DFT results

| compound | space group | measured | method | remark | V/N [Å³ per atom] |
|---|---|---|---|---|---|
| ordered W0.25Mo0.75SeTe | #8 | - | r2SCAN+D3(BJ)-ATM | - | 23.1 |
| BaPtTeO6 | #149 | - | SevenNet-l3i5 (machine-learned potential) | - | 16.0 |
| YLuCu2C2 | #69 | - | PET-OMat-S (machine-learned potential) | - | 15.5 |
| PdAu2Sn2 | #15 | - | PET-OMat-S (machine-learned potential) | - | 20.5 |
| Mn2CoS5O | Cm | - | rVV10 | - | 17.1 |
| Pd5Te | Cmmm | - | MACE-MPA-0 (machine-learned potential) | - | 16.4 |
| WCrO4 | #65 | - | SevenNet-l3i5 (machine-learned potential) | not the ground state; doubtful: it relaxed to a cell whose proportions differ from the given one's by over 8% | 11.3 |
| ordered In0.25Al0.25Ga0.5As0.5Sb0.5 | #8 | - | PET-OMat-S (machine-learned potential) | - | 28.3 |
| MnFe3Co2Ni4 | Pmm2 | - | HSE06 | doubtful: it relaxed to a cell whose proportions differ from the given one's by over 8% | 12.2 |
| Au6Ag5Cu | #71 | - | r2SCAN+rVV10 | - | 16.6 |
| Hf2TiRu4Al | #47 | - | LDA | - | 14.8 |
| Cu4MnSe4 | #121 | - | r2SCAN | - | 19.4 |
| MgAl3Sc2Cd2 | #71 | - | PBEsol | - | 18.9 |
| Cd4HfSn3O12 | #2 | - | SevenNet-0 (machine-learned potential) | - | 12.7 |
| Mn3BeSe4 | #215 | - | PBEsol | not the ground state | 22.6 |
| Nb3CoRu2Si3 | Amm2 | - | MACE-MPA-0 (machine-learned potential) | - | 14.3 |
| PtAgO2 | #10 | - | r2SCAN-L | - | 13.9 |
| IrAlO4 | #109 | - | PBEsol | - | 9.7 |
| In2AlGa3P4As2 | #5 | - | PET-OMAD-S (machine-learned potential) | - | 22.7 |
| MgBi2Te4 | #166 | - | r2SCAN+rVV10 | - | 32.5 |
| LaTeSe2O | #129 | - | r2SCAN | - | 23.9 |
| Zn2SiF8 | #12 | - | PBEsol | - | 10.9 |
| germanium | #139 | Ge (Fd-3m): volume 22.63 Å³/atom (diffraction) | Tersoff (force field) | - | 24.2 |
| SbIn3S6 | #11 | - | r2SCAN | - | 24.0 |
| ordered Ti0.75Hf0.25 | #63 | - | r2SCAN | - | 18.6 |
| MnNiCo6B4 | #38 | - | MACE-MPA-0 (machine-learned potential) | - | 8.7 |
| UHg2 | #191 | volume 23.00 Å³/atom (diffraction) | r2SCAN | - | 23.2 |
| La2BiO2 | Fmmm | - | PET-OMat-S (machine-learned potential) | - | 23.9 |
| Pb2CdSTe2 | #164 | - | HSE06 | - | 29.5 |
| Sr2ScO3F | #129 | - | HSE06 | - | 15.1 |
| LaZnGe2 | Cmcm | - | SevenNet-l3i5 (machine-learned potential) | - | 21.6 |
| TaNiRh | #5 | - | HSE06 | doubtful | 14.0 |